DFT results

HSE06@PBE run on SnGeS2Se2 (Cm), two-dimensional (2D) nanosheet, 1 monolayer finished: CBM depth below vacuum = 5.4 eV
PBE+D3(BJ) run on (110)-oriented SiO2 surface (I-4), 6.3-Å-thick slab finished: CBM depth below vacuum = 4.7 eV [expt.: SiO2 (amorphous): electron affinity = 0.9 eV (300 K, approximate)]
HSE06 run on (11-20)-oriented YAlN2 surface (R-3m), 9.6-Å-thick slab finished: CBM depth below vacuum = 1.5 eV
RPBE run on (110)-oriented zinc-blende ZnS surface (F-43m), 13.3-Å-thick slab finished: CBM depth below vacuum = 3.5 eV [expt.: electron affinity = 3.8 eV ((110) face, photoemission ionisation energy minus band gap)]
PBEsol run on (11-20)-oriented PbCdSnTe3 surface (P3m1), 8.8-Å-thick slab finished: CBM depth below vacuum = 4.2 eV
PBE run on (010)-oriented HfZrO4 surface (Pmmn), 5.4-Å-thick slab finished: CBM depth below vacuum = 2.3 eV
PBEsol run on (010)-oriented InAl3As4 surface (Cm), 10.2-Å-thick slab finished: CBM depth below vacuum = 4.5 eV
PBE+D3(BJ) run on (11-20)-oriented MgZnSSe surface (R3m), 6.0-Å-thick slab finished: CBM depth below vacuum = 3.1 eV
r2SCAN run on (11-20)-oriented Ga2Al3As5 surface (Cm), 8.0-Å-thick slab finished: CBM depth below vacuum = 4.1 eV
PBE+D4 run on BN, two-dimensional (2D) nanosheet finished: CBM depth below vacuum = 1.3 eV
r2SCAN run on (110)-oriented Ba2YTaO6 surface (Fm-3m), 12.0-Å-thick slab finished: CBM depth below vacuum = 2.5 eV
PBE0@PBE run on (001)-oriented HfOS surface (P213), 5.6-Å-thick slab finished: CBM depth below vacuum = 2.3 eV
PBE run on MoSSe, neutral Se_S center in a sheet, calculated in a cell of 36 atoms (remark: doubtful) finished: CBM depth below vacuum = 3.7 eV
PBE run on Bi3SbTe6, sheet finished: CBM depth below vacuum = 4.3 eV
PBE+D3(BJ) run on 3R-MoS2, two-dimensional (2D) nanosheet, 2-layer-thick film (remark: doubtful) finished: CBM depth below vacuum = 4.2 eV [expt.: MoS2 (P63/mmc): electron affinity = 4 eV]
HSE06@PBE run on (11-20)-oriented GaAl2P3 surface (P3m1), 3.9-Å-thick slab finished: CBM depth below vacuum = 3.5 eV
LDA run on (010)-oriented Ge5STe4 surface (Cm), 4.2-Å-thick slab finished: CBM depth below vacuum = 4.2 eV
HSE06 run on Pt4Tl2Bi3I3 (Cm), two-dimensional (2D) nanosheet, 2-layer-thick film (remark: doubtful) finished: CBM depth below vacuum = 3.8 eV
WC run on Ba2SnO4, (001)-oriented film, approximately 13 Å thick, with Pb on the outermost Ba sites finished: CBM depth below vacuum = 2.9 eV
PBE+D3(BJ) run on ZrS2 (P-3m1), two-dimensional (2D) nanosheet, 1 monolayer finished: CBM depth below vacuum = 5.3 eV
PBE run on (100)-oriented t-HfO2 surface, 7.1-Å-thick slab finished: CBM depth below vacuum = 2.0 eV [expt.: HfO2 (phase not stated): electron affinity = 2.5 eV]
PBE run on (100)-oriented LiAg2Br3 surface (Cmmm), 8.4-Å-thick slab finished: CBM depth below vacuum = 4.0 eV
r2SCAN run on InSb, (110) film, about 11 Å thick, with Bi for the outermost Sb finished: CBM depth below vacuum = 3.6 eV
PBEsol run on (111)-oriented Cs2GeCl6 surface (Fm-3m), 17.7-Å-thick slab finished: CBM depth below vacuum = 4.3 eV
PW91 run on InGaNSb (R3m), (11-20) surface, 3.9 Å film finished: CBM depth below vacuum = 3.6 eV
rSCAN run on (11-20)-oriented NaYS2 surface (R-3m), 3.9-Å-thick slab finished: CBM depth below vacuum = 2.4 eV
HSE06@PBE run on InGaSe2 (P-3m1), two-dimensional (2D) nanosheet, 1 monolayer (remark: doubtful) finished: CBM depth below vacuum = 4.1 eV
PBEsol+D3 run on LaAuO2 (R-3m), (11-20) surface, 5.8 Å film finished: CBM depth below vacuum = 1.5 eV
PBEsol run on (110)-oriented InBi surface (F-43m), 9.5-Å-thick slab finished: CBM depth below vacuum = 4.0 eV
HSE06 run on Ge2SSe (Pmc21), two-dimensional (2D) nanosheet, 3-layer-thick film (remark: doubtful) finished: CBM depth below vacuum = 3.2 eV
PBEsol+D3(BJ) run on GaTeCl (Pnnm), two-dimensional (2D) nanosheet, 3-layer-thick film finished: CBM depth below vacuum = 4.1 eV
PBEsol run on Ge2SbAuTe5 (P3m1), (11-20) surface, 6.5 Å film finished: CBM depth below vacuum = 4.4 eV